Task: estimate the optB88-vdW result for Zr2Co (I4/mcm).
Answer: magnetic moment 0.00 μB/atom

Q: What does r²SCAN, Reuss's bound, as under hydrostatic pressure give for CeRhAs (Pnma)?
A: The bulk modulus is 94 GPa.
When it is measured, the bulk modulus is 70 GPa (250 K, synchrotron powder XRD in a diamond anvil cell to 2.5 GPa).